- Co<sub>3</sub>NiSi<sub>4</sub> (space group R3): PET-OMAD-S (machine-learned potential) volume 10.6 Å³/atom
- Hf<sub>3</sub>Si<sub>3</sub>N<sub>8</sub> (space group P31c): r2SCAN meta-GGA volume 13.3 Å³/atom
- wurtzite aluminium antimonide: DFT (PBE) volume 30.2 Å³/atom; vs measured: AlSb (F-43m): volume = 28.86 Å³/atom (diffraction)
- TiGeSi (space group P2): r2SCAN+rVV10 volume 14.8 Å³/atom
- stannite Cu<sub>2</sub>ZnGeTe<sub>4</sub>, +1.6% equibiaxial strain in (001): PBE+D3(BJ) volume 27.8 Å³/atom
- ordered AlP<sub>0.75</sub>As<sub>0.25</sub> (space group Amm2), +2% equibiaxial strain in (001): DFT (PBE) volume 21.9 Å³/atom
- LiNbO<sub>3</sub> (lithium metaniobate) (space group R-3c), 16 GPa: PET-OMAD-S (machine-learned potential) volume 9.7 Å³/atom; vs measured: LiNbO3 (R-3c) at ambient pressure: volume = 10.29 Å³/atom (diffraction)
- Cs2FeCdC6N6 (space group Fm-3m), +2.4% biaxial strain in the (001) plane: SevenNet-0 (machine-learned potential) volume 20.1 Å³/atom
- Mo4MnAs (space group P4/mcc): DFT (PBE) volume 15.0 Å³/atom
- ScAlIn2O6 (space group R3), +2.4% biaxial strain in the (10-10) plane: PET-OMAD-S (machine-learned potential) volume 11.6 Å³/atom
- B11 TiAg (space group P4/nmm), +2.25% uniaxial strain along [001]: DFT (PBEsol) volume 16.7 Å³/atom; vs measured: unstrained TiAg (P4/mmm): volume = 17.17 Å³/atom (diffraction)
- Li<sub>6</sub>CoCl<sub>8</sub> Suzuki phase: DFT (PBE) volume 18.2 Å³/atom; vs measured: volume = 17.99 Å³/atom (diffraction)
- ordered Cd<sub>0.5</sub>Hg<sub>0.5</sub>S (space group R3m): Stillinger-Weber (force field) volume 25.0 Å³/atom
- rock-salt GeSe (space group Fm-3m): r2SCAN meta-GGA volume 22.0 Å³/atom; vs measured: GeSe (Pnma): volume = 22.57 Å³/atom (diffraction)
- WZ aluminium arsenide: GFN1-xTB (tight binding) volume 21.7 Å³/atom; vs measured: AlAs (F-43m): volume = 22.67 Å³/atom (diffraction)
- geikielite (magnesium titanium trioxide) (space group R-3), 10 GPa: DFT (PBEsol) volume 9.7 Å³/atom; vs measured: MgTiO3 (R-3) at ambient pressure: volume = 10.25 Å³/atom (diffraction)